Compound  Symmetry  Case  Theory  Volume [Å³/atom]  lab value
Ba2AgSi3  Fddd  -  DFT-PBE  26.8  volume 26.30 Å³/atom (diffraction)
Mo (molybdenum)  -  under an applied pressure of 1.5 GPa  spline MEAM (force field)  15.8  Mo (Im-3m) at ambient pressure: volume 15.58 Å³/atom (diffraction)